{"compound": "Ti3NbSe8", "space_group": "P-6m2", "method": "HSE06+D3(BJ)", "electronic DOS in a window of about ±0.4 eV centered on the Fermi energy [states/eV per atom]": 0.258}
{"compound": "tetragonal VCo4Ga3", "space_group": "I4/mmm", "method": "DFT-r2SCAN", "electronic DOS in a window of about ±0.4 eV centered on the Fermi energy [states/eV per atom]": 0.426, "spin polarisation in the vicinity of the Fermi level [%]": 26.06, "largest on-site spin moment [μB]": 0.809}
{"compound": "AgBiSb2Te4", "space_group": "Pmmm", "method": "DFT-PBEsol", "remark": "doubtful", "electronic DOS in a window of about ±0.4 eV centered on the Fermi energy [states/eV per atom]": 0.489}
{"compound": "monoclinic TaTiW2Si4C8", "space_group": "Cm", "method": "DFT-PBEsol", "electronic DOS in a window of about ±0.4 eV centered on the Fermi energy [states/eV per atom]": 0.339}
{"compound": "trigonal GaB5P6", "space_group": "P3m1", "system": "+3% (10-10) biaxial strain", "method": "HSEsol", "electronic DOS in a window of about ±0.4 eV centered on the Fermi energy [states/eV per atom]": 0.040}
{"compound": "triclinic C6H12AgN2O8", "space_group": "P-1", "system": "-2.4% (001) biaxial strain", "method": "r2SCAN+D3(BJ)-ATM", "electronic DOS in a window of about ±0.4 eV centered on the Fermi energy [states/eV per atom]": 0.097}
{"compound": "Ba3Ta2CrO9", "space_group": "P-3m1", "system": "-2% uniaxial strain along [0001]", "method": "DFT-PBEsol", "electronic DOS in a window of about ±0.4 eV centered on the Fermi energy [states/eV per atom]": 0.131, "spin polarisation in the vicinity of the Fermi level [%]": -78.69, "largest on-site spin moment [μB]": 2.039, "strain energy per atom [meV/atom]": 4.195, "σ_uniaxial (tensile > 0) [GPa]": -5.242}
{"compound": "monoclinic WV2MoSe8", "space_group": "Cm", "system": "-2.4% (100) biaxial strain", "method": "rev-vdW-DF2", "electronic DOS in a window of about ±0.4 eV centered on the Fermi energy [states/eV per atom]": 0.486, "strain energy per atom [meV/atom]": 14.87, "average in-plane normal stress (+ tensile, − compressive) [GPa]": -5.144}
{"compound": "tetragonal Ni12AlP3", "space_group": "P4/mmm", "system": "pressure: 12 GPa", "method": "rMS-RPBEl", "electronic DOS in a window of about ±0.4 eV centered on the Fermi energy [states/eV per atom]": 0.706}
{"compound": "Sr2Ca2Sn3GeN4", "space_group": "Pm", "method": "DFT-HSE06", "electronic DOS in a window of about ±0.4 eV centered on the Fermi energy [states/eV per atom]": 0.154}
{"compound": "Sr2YScCu4Zn4", "space_group": "C2/m", "system": "on the lattice of Sr2YScAu4Zn4", "method": "DFT-r2SCAN", "electronic DOS in a window of about ±0.4 eV centered on the Fermi energy [states/eV per atom]": 0.727}
{"compound": "trigonal In3NAs2", "space_group": "P3m1", "system": "pressure: 1 GPa", "method": "DFT-r2SCAN", "electronic DOS in a window of about ±0.4 eV centered on the Fermi energy [states/eV per atom]": 0.104}
{"compound": "tetragonal FeSi5", "space_group": "I4/mcm", "method": "DFT (LDA)", "electronic DOS in a window of about ±0.4 eV centered on the Fermi energy [states/eV per atom]": 0.494}
{"compound": "orthorhombic Ta4ReWMnCr", "space_group": "Pmm2", "method": "WC", "electronic DOS in a window of about ±0.4 eV centered on the Fermi energy [states/eV per atom]": 0.588}
{"compound": "monoclinic PbAg2IrF8", "space_group": "P2/m", "method": "DFT-r2SCAN", "electronic DOS in a window of about ±0.4 eV centered on the Fermi energy [states/eV per atom]": 0.408, "spin polarisation in the vicinity of the Fermi level [%]": -46.95, "largest on-site spin moment [μB]": 0.558}
{"compound": "tetragonal ScHfCoZn", "space_group": "P4mm", "system": "NSP calculation", "method": "DFT-PBEsol", "electronic DOS in a window of about ±0.4 eV centered on the Fermi energy [states/eV per atom]": 0.776, "energy relative to the ferromagnetically initialized state [meV per Co atom]": 3.92}
{"compound": "trigonal CoPt2Ni9", "space_group": "P-3m1", "system": "+1% (0001) biaxial strain", "method": "DFT-HSE06", "electronic DOS in a window of about ±0.4 eV centered on the Fermi energy [states/eV per atom]": 0.295, "spin polarisation in the vicinity of the Fermi level [%]": -39.50, "largest on-site spin moment [μB]": 2.102}
{"compound": "MnRuZnGa", "space_group": "F-43m", "system": "spins up-up-down-down", "method": "BEEF-vdW", "electronic DOS in a window of about ±0.4 eV centered on the Fermi energy [states/eV per atom]": 0.738, "largest on-site spin moment [μB]": 3.038, "energy relative to the solution from a ferromagnetic initial guess [meV per Mn atom]": 213.4}
{"compound": "rhombohedral Nb6Mn7", "space_group": "R-3m", "method": "AM05", "electronic DOS in a window of about ±0.4 eV centered on the Fermi energy [states/eV per atom]": 1.351}
{"compound": "Ag2SiTe3", "space_group": "Cm", "system": "+2.25% shear strain between [100] and [010]", "method": "DFT (LDA)", "electronic DOS in a window of about ±0.4 eV centered on the Fermi energy [states/eV per atom]": 0.397}
{"compound": "Bi3RuSc2O9", "space_group": "P-3m1", "method": "DFT-r2SCAN", "electronic DOS in a window of about ±0.4 eV centered on the Fermi energy [states/eV per atom]": 0.279, "spin polarisation in the vicinity of the Fermi level [%]": -65.04, "largest on-site spin moment [μB]": 0.959}
{"compound": "cubic Co", "space_group": "P4_132", "system": "-4.5% (110) biaxial strain, out-of-plane dimension fixed", "experimental value": "unstrained Co (P63/mmc): ordered moment 1.71 μB (powder, for Co)", "method": "DFT-HSE06", "electronic DOS in a window of about ±0.4 eV centered on the Fermi energy [states/eV per atom]": 0.323, "spin polarisation in the vicinity of the Fermi level [%]": -44.41, "largest on-site spin moment [μB]": 2.009}
{"compound": "monoclinic TiTa3C2", "space_group": "C2/m", "method": "rVV10", "electronic DOS in a window of about ±0.4 eV centered on the Fermi energy [states/eV per atom]": 0.565}
{"compound": "tetragonal TiVNi2Si4", "space_group": "P4/mmm", "system": "P4/mmm site ordering, fraction of unlike pairs = 67%", "method": "DFT-PBEsol", "electronic DOS in a window of about ±0.4 eV centered on the Fermi energy [states/eV per atom]": 0.605, "ΔE relative to the P4/mmm ordered structure (33% unlike pairs) [meV/atom]": 2.744}